[TPSS] wurtzite AlN (space group P63mc): average volume per atom = 11 Å^3/atom [experiment: volume = 10.43 Å³/atom (diffraction)]
[PBEsol] TiTaRu2 (space group P4/mmm): average volume per atom = 15 Å^3/atom
[PET-OMat-S (machine-learned potential)] NiAs-type IrSn: average volume per atom = 20 Å^3/atom [experiment: volume = 19.05 Å³/atom (diffraction)]
[PBEsol] L11 PtCu (space group R-3m, No. 166), under biaxial strain of +2% in the (0001) plane: average volume per atom = 14 Å^3/atom
[r2SCAN+rVV10] CaC2-I (space group I4/mmm, No. 139): average volume per atom = 16 Å^3/atom [experiment: CaC2 (P-1): volume = 16.32 Å³/atom (diffraction)]
[PBEsol] alpha-Sc, P = 4 GPa: average volume per atom = 22 Å^3/atom [experiment: Sc (P63/mmc) at ambient pressure: volume = 24.81 Å³/atom (diffraction)]
[EAM (force field)] B2 CoAl, under biaxial strain of -1% in the (001) plane: average volume per atom = 13 Å^3/atom
[Stillinger-Weber (force field)] wurtzite GaN (space group P63mc), -3% uniaxial strain along [0001]: average volume per atom = 11 Å^3/atom [experiment: unstrained GaN (P63mc): volume = 11.52 Å³/atom (diffraction)]
[PBEsol] B2 NiAl (space group Pm-3m): average volume per atom = 12 Å^3/atom [experiment: volume = 11.96 Å³/atom (diffraction)]
[PBEsol] rutile SnO2 (space group P42/mnm, No. 136), under biaxial strain of +1.5% in the (001) plane: average volume per atom = 12 Å^3/atom [experiment: unstrained SnO2 (P42/mnm): volume = 11.91 Å³/atom (diffraction)]
[PBE] LaIrSi3 (space group I4mm, No. 107), under biaxial strain of +1% in the (001) plane: average volume per atom = 19 Å^3/atom [experiment: unstrained LaIrSi3 (I4mm): volume = 18.04 Å³/atom (diffraction)]
[optB88-vdW] rock-salt ZnSe: average volume per atom = 20 Å^3/atom [experiment: ZnSe (F-43m): volume = 22.55 Å³/atom (diffraction)]